Q: What does DFT (r2SCAN) give for Sr substituting for Y in LaYGe3 (C2/c) (1 in 6)?
A: The density of electronic states g(E) within roughly 0.4 eV on either side of the Fermi level is 0.481 states/eV per atom.

Task: estimate the r2SCAN+D4 result for a (11-20) slab of Ba-Au-Cu compound Ba2AuCu (R3m) (4.5 Å film).
Answer: density of electronic states g(E) within roughly 0.2 eV on either side of the Fermi level 0.485 states/eV per atom

Task: estimate the r2SCAN+SOC result for the (11-20) surface of Mg6Pd2Cu (P-3m1) (6.9 Å film) (remark: doubtful: it includes the strain energy of another functional's geometry).
Answer: surface formation energy 0.94 J m⁻²

Q: What does DFT (LDA) give for the La-Cu-In compound LaCuIn2 (Cmcm)?
A: The density of electronic states g(E) within roughly 0.2 eV on either side of the Fermi level is 0.493 states/eV per atom.

Task: estimate the EAM (force field) result for the (010) surface of Pt3Ni2Al (Cmmm) (5.8 Å film).
Answer: surface formation energy 2.01 J m⁻²

Task: estimate the hybrid DFT (HSE06) result for GaAl3As4 (gallium aluminum arsenide) (I-42m).
Answer: calculated maximum gap around the Fermi energy 2.110 eV and calculated E_LUMO − E_HOMO 2.110 eV
As measured, Ga0.25Al0.75As (alloy, F-43m) has a band gap of 2.0 eV (300 K, indirect, Schottky barrier photoresponse).

Task: estimate the DFT-PBEsol result for a (11-20) slab of FeBaTeO6 (P312) (5.1 Å film).
Answer: maximum atom-resolved spin moment 2.662 μ_B

Task: estimate the DFT-PBEsol result for the (10-10) surface of TiPdIn (P63/mmc) (12.0 Å film).
Answer: surface formation energy 1.82 J m⁻²

Task: estimate the DFT-PBEsol result for a (10-10) slab of CoNiAs (cobalt nickel arsenide) (P-62m) (10.4 Å film).
Answer: surface formation energy 1.66 J m⁻²

Task: estimate the hybrid DFT (HSE06) result for YbAgBi (P63mc) (remark: doubtful).
Answer: density of electronic states g(E) within roughly 0.4 eV on either side of the Fermi level 0.058 states/eV per atom

Task: estimate the HISS result for Hf4Cu2YLaN8 (Amm2).
Answer: V/N 12.2 A^3/atom

Q: What does TASK give for titanium at the germanium position in GeSb2Te4 (R3m) (1 in 7)?
A: The M_tot per cell is 2 μ_B and the maximum atom-resolved spin moment is 1.305 μ_B.

Task: estimate the GW (G0W0@r2SCAN) result for a (100) slab of Na2Tl3Br5 (sodium thallium bromide) (C2/m) (12.7 Å film).
Answer: calculated minimum direct energy gap 5.311 eV

Task: estimate the optB88-vdW result for GaAlZn2Au4La2 (C222) (remark: doubtful: it relaxed to a cell whose proportions differ from the given one's by over 8%).
Answer: V/N 21.3 A^3/atom

Task: estimate the DFT (r2SCAN) result for a (100) slab of Ge4Si (C2/m) (5.7 Å film, hydrogen-capped).
Answer: calculated minimum direct energy gap 2.096 eV
In the lab, Si0.2Ge0.8 (hexagonal (lonsdaleite, 2H) random alloy, P63/mmc) shows a band gap of 0.57 eV (nanostructure, 4 K, photoluminescence).

Q: What does BEEF-vdW give for a neutral titanium vacancy (next to 5 C and 1 N) in NbTi2C2N (I4mm) (30-atom cell, from the pure elements) (remark: doubtful: it includes the strain energy of another functional's geometry)?
A: The formation enthalpy is 5.78 eV.

Q: What does hybrid DFT (HSE06) give for arsenic at the nitrogen position in Ca2NiN2 (calcium nickel nitride) (I4/mmm) (1 in 12)?
A: The cell length a is 3.628 Å, the cell parameter along the c axis is 12.39 Å, the average nearest-neighbor distance at the doped site is 2.145 Å and the change in cell volume per atom is 5.613 %.

Task: estimate the DFT-PBEsol result for the (100) surface of AcHO2 (P21/m) (4.3 Å film).
Answer: surface formation energy 0.51 J m⁻²

Task: estimate the r2SCAN+rVV10 result for a freestanding sheet of CrGaSe3 (chromium gallium selenide) (P21/m) (1 layer) (remark: doubtful).
Answer: electron effective mass m* 1.06 m0

Q: What does DFT-PBEsol give for a neutral gallium-on-tin antisite in Au7GaSn2Sb2 (gold gallium tin antimonide) (I4/mmm) (24-atom cell)?
A: The density of electronic states g(E) within roughly 0.4 eV on either side of the Fermi level is 0.451 states/eV per atom.

Task: estimate the TPSS result for chlorine at the boron position in α-MoB2 (1 in 16).
Answer: density of electronic states g(E) within roughly 0.4 eV on either side of the Fermi level 0.405 states/eV per atom

Task: estimate the HISS result for the (101) surface of Ta4CoAl (P4/mcc) (7.8 Å film) (remark: doubtful: it includes the strain energy of another functional's geometry).
Answer: surface formation energy 3.00 J m⁻²

Task: estimate the hybrid DFT (HSE06) result for a film, in (110) orientation, of Ca-La-Zn-In compound CaLaZnIn (about 8 Å thick, with Eu for the outermost Ca).
Answer: total magnetic moment per atom 1.21 μB/atom

Task: estimate the HSE12 result for a (11-20) slab of FrLuS2 (francium lutetium sulfide) (P63/mmc) (4.0 Å film).
Answer: calculated band-gap energy 4.08 eV

Q: What does rev-vdW-DF2 give for α-As2Te3 (C2/m)?
A: The V/N is 28.7 A^3/atom.
When it is measured, the volume is 28.45 Å³/atom (diffraction).

Task: estimate the DFT (LDA) result for SnZrBr6 (tin zirconium bromide) (C2/m) (remark: doubtful: it includes the strain energy of another functional's geometry).
Answer: ΔHf -1.44 eV per atom

Q: What does PET-MAD-S 1.6 (machine-learned potential) give for the Au-Cu-In compound AuCu3In (Imma)?
A: The V/N is 14.7 A^3/atom.

Task: estimate the WC result for Sr2MgV2O8 (strontium magnesium vanadium oxide) (R-3m).
Answer: calculated band-gap energy 3.57 eV

Task: estimate the DFT (r2SCAN) result for a (001) film of FeNi2 (about 9 Å thick, with Mn for the outermost Fe).
Answer: density of electronic states g(E) within roughly 0.2 eV on either side of the Fermi level 0.721 states/eV per atom, degree of spin polarisation around EF -60.20 % and maximum atom-resolved spin moment 4.068 μ_B

Task: estimate the LDA+U result for LiFeSnPbO6 (R3) (remark: doubtful: the result may owe much to the strain of another method's geometry).
Answer: density of electronic states g(E) within roughly 0.4 eV on either side of the Fermi level 0.310 states/eV per atom, degree of spin polarisation around EF 33.07 % and maximum atom-resolved spin moment 3.792 μ_B

Q: What does r2SCAN+D4 give for fluorine at the sulfur position (next to 4 Zn) in Zn4CdS2Se3 (Imm2) (1 in 6)?
A: The M_tot per cell is 1 μ_B and the maximum atom-resolved spin moment is 0.107 μ_B.

Q: What does optB86b-vdW give for a neutral sulfur vacancy (site 2 of 3) in a sheet of PtHf2S3Se3 (27-atom cell) (remark: doubtful)?
A: The calculated maximum gap around the Fermi energy is 0.374 eV.